Computed values

compound  space group  case  method  remark  mean atomic volume [A^3/atom]  experiment
Al2GaCuSc3Ge2  Amm2, #38  -  PET-OMat-S (machine-learned potential)  -  17  -
Pt3CaP  I4mm, #107  -  r²SCAN+SOC  -  17  -
TaAu  P4/mmm  -  HSE  -  17  -
AlPtRuMg  F-43m, #216  -  PET-OMat-S (machine-learned potential)  -  14  -
NbF4  I4/mmm, #139  -  optB86b-vdW  -  13  -
ZnNiMg2  Fm-3m, #225  -  HSE  -  16  -
AlAgAu2  P4/mmm, #123  -  HSE  -  17  -
TaMo3Se6Te2  P2/m, #10  -  rev-vdW-DF2  -  23  -
TaCu3  P4/mmm  -  rSCAN  -  13  -
RbAlBiH  P3m1  -  DFT-LDA  -  26  -
VTa5  P4/mmm, #123  -  HSE  -  17  -
CdHgSTe  Pmm2  -  r²SCAN  -  30  -
GeSc2Te4  R-3m  -  rVV10  -  30  -
CuW4  I4/mmm, #139  -  BEEF-vdW  -  15  -
Ga4In2AsN3Sb2  P1, #1  -  GGA-PBEsol  doubtful: it relaxed to a cell whose proportions differ from the given one's by over 8%  19  -
marcasite-type NiSe2  -  -  GGA-PBEsol  -  17  NiSe2 (Pa-3): volume = 17.67 Å³/atom (diffraction)
VPbO2  R-3m  -2% uniaxial strain along [11-20]  r²SCAN  -  14  -
La4N2Te3  C2/c  -  HSE  -  29  -
CdInLa2  P4/mmm, #123  -  PET-OMat-S (machine-learned potential)  -  31  -
Pd2NiW3Ti6  Immm, #71  -  r²SCAN+rVV10  -  15  -
BaBi2ZrO6  R-3  -  r²SCAN  -  18  -
Ga2Se2Te  Immm  -  DFT-LDA  -  23  Ga2Se2Te (I41md): volume = 28.26 Å³/atom (diffraction)
AgRb3Br2  I4/mmm, #139  -  r²SCAN  -  43  -
Ca2SrO3  P-3m1, #164  at 3 GPa  rigid-ion Morse (force field)  -  14  -
Pt2Cu  C2/c  -  OFR2  -  14  -
V4InSnC2  P-6m2  -  PET-MAD-S 1.6 (machine-learned potential)  -  13  -
MoTa5  P-3m1, #164  -  EAM (force field)  -  18  -
RbCsGeBr4  I4mm, #107  -2% biaxial strain in the (110) plane  GGA-PBEsol  -  36  -
Mg3La  Pm-3m  -  DFT-LDA  -  26  Mg3La (Fm-3m): volume = 26.29 Å³/atom (diffraction)
Pd3Mo  Pmm2, #25  -  r²SCAN+rVV10  -  15  -
CuMgBaAs2  I-4m2, #119  -  GGA-PBEsol  -  22  -
NaTe  C2/m, #12  -  vdW-DF-cx  -  30  -